Calculated properties

Calculations on BaCuF4 (Cmc21, No. 36) (under biaxial strain of +1.5% in the (001) plane) with DFT-PBE yield a highest spin magnetic moment among all atomic sites of 0.723 Bohr magnetons, an energy relative to the unstrained structure of 1.062 meV per atom and a direction-averaged in-plane stress σip (positive for tension) of 0.934 GPa.

With DFT-PBE, we obtain for VCoB3 (Cmcm, No. 63) a highest spin magnetic moment among all atomic sites of 0.000 Bohr magnetons.

With revPBE, we obtain for CaMnTe2 (C2/m, No. 12) (-2.25% strain along [010], no Poisson relaxation) a highest spin magnetic moment among all atomic sites of 4.522 Bohr magnetons.

Calculations on LiNiO2 (lithium nickel oxide) (P4/mmm, No. 123) (fixed LiTiO2 cell) with DFT-PBEsol (remark: doubtful) yield a highest spin magnetic moment among all atomic sites of 0.268 Bohr magnetons.

When HFeO2 (α (goethite), Pnma) at ambient pressure is measured, the ordered moment is 4 μB (for Fe). With LDA+U, we obtain for HFeO2 (P-1, No. 2) (pressurized to 6 GPa) a highest spin magnetic moment among all atomic sites of 4.093 Bohr magnetons.

Calculations on LiMg6CrO8 (P4/mmm) with PBEsol+U yield a highest spin magnetic moment among all atomic sites of 2.881 Bohr magnetons.

Calculations on a sheet of TiCl3 with DFT-PBE yield a highest spin magnetic moment among all atomic sites of 0.848 Bohr magnetons.

Calculations on HfVO4 (P-4m2, No. 115) (pressurized to 3 GPa) with LAK yield a highest spin magnetic moment among all atomic sites of 1.100 Bohr magnetons.

Calculations on MnAl4O7 (C2/c, No. 15) with DFT (r2SCAN) yield a highest spin magnetic moment among all atomic sites of 4.560 Bohr magnetons.

Calculations on Be15Hf6Ni8 (Fm-3m, No. 225) with DFT-PBE yield a highest spin magnetic moment among all atomic sites of 0.000 Bohr magnetons.

With PBE+U, we obtain for EuIr2As2 (P3221, No. 154) a highest spin magnetic moment among all atomic sites of 6.720 Bohr magnetons.

Calculations on MgGd2Ge2 (P4/mbm) with PBE+U yield a highest spin magnetic moment among all atomic sites of 6.940 Bohr magnetons.

Experimentally, MnGeO3 (R-3) has an ordered moment of 4.6 μB (for Mn, 4.2 K, time-of-flight neutron powder diffraction). With SCAN, we obtain for ilmenite-type manganese metagermanate a highest spin magnetic moment among all atomic sites of 4.397 Bohr magnetons.

Measurements on YMnO3 (P63cm) find an ordered moment of 3.3 μB (for Mn, 10 K, neutron powder diffraction). With DFT (r2SCAN), we obtain for YMnO3 (P63cm) a highest spin magnetic moment among all atomic sites of 3.780 Bohr magnetons.

When MnTe (P63/mmc) is measured, the ordered moment is 5 μB (NiAs type, for Mn). With RPBE, we obtain for NiAs-type manganese telluride a highest spin magnetic moment among all atomic sites of 4.194 Bohr magnetons.

With PBE+U, we obtain for NaMgFeF6 (P-31c, No. 163) a highest spin magnetic moment among all atomic sites of 4.430 Bohr magnetons.